formula & symmetry & method & remark & result & experiment \\
\hline
GaCa$_2$Ge$_2$ & P4/mbm & r2SCAN & metallic, and in good metals electrons carry most of the heat & bulk over shear modulus 1.50; longitudinal sound speed 4.77 km/s; transverse sound speed 2.83 km/s; mean sound speed 3.14 km/s; Debye temperature 331 K; minimum lattice thermal conductivity 0.73 W/(m K) & - \\
MgPbLi$_2$Cl$_6$ & R3 & r2SCAN & - & volume 23 Å³/atom & - \\
NdNaSiS$_4$ & P2$_1$/m & r2SCAN & - & nearest neighbours (Si–S) 2.09 Å; nearest neighbours (Nd–S) 2.82 Å; nearest neighbours (Na–S) 2.91 Å & - \\
Na$_2$CuO$_4$H$_4$ & Pna2$_1$ & r2SCAN+U & - & formation energy -1.3 eV/atom & - \\
ZnZr$_5$ & C2/m & r2SCAN & - & bulk modulus 94 GPa & - \\
Mo$_5$Fe$_3$Mg$_2$Sr$_{10}$O$_{30}$ & P-1 & r2SCAN+U shifted to the HSE06 gap & - & refractive index at long wavelengths 2.39; electronic permittivity 5.73; refractive index at 589 nm 2.25; birefringence at long wavelengths 0.100; birefringence at 589 nm 0.218; onset of direct absorption at 1 per μm 1.09 eV & - \\
ThS$_3$ & P2$_1$/m & r2SCAN+rVV10 & - & electron mass (at 3° from a) 0.33 m_e; electron mass (along b) 5.2 m_e; electron mass (at 3° from the normal to the ab plane) 6.7 m_e & - \\
spinel In$_2$CdS$_4$ & - & r2SCAN & - & gap slope with pressure 83.4 meV/GPa; computed gap slope with log volume -6.14 eV; computed least direct gap slope with log volume -6.73 eV; hydrostatic bulk modulus 73.5 GPa & pressure slope of the gap 70 meV/GPa (roughly, at room temperature, by optical absorption, on a single crystal), bulk modulus 78 GPa (powder, high-pressure X-ray diffraction) \\
ScBa$_2$O$_4$ & I4/mmm & r2SCAN & - & log moment slope with log volume 0.31; hydrostatic bulk modulus 96.3 GPa & - \\
AuRb$_3$Si$_4$ & Pmmn & HSE06 & - & computed band gap 1.3 eV & - \\
VEuKSe$_4$ & P2$_1$/m & r2SCAN+rVV10 & - & other spins edge below the valence band top 1.04 eV; other spins edge above the conduction band bottom 0.32 eV & - \\
Al$_4$Mo$_2$Y & I4/mmm & r2SCAN & - & nearest neighbours (Al–Al) 2.61 Å; nearest neighbours (Mo–Mo) 2.67 Å; nearest neighbours (Y–Al) 2.91 Å & - \\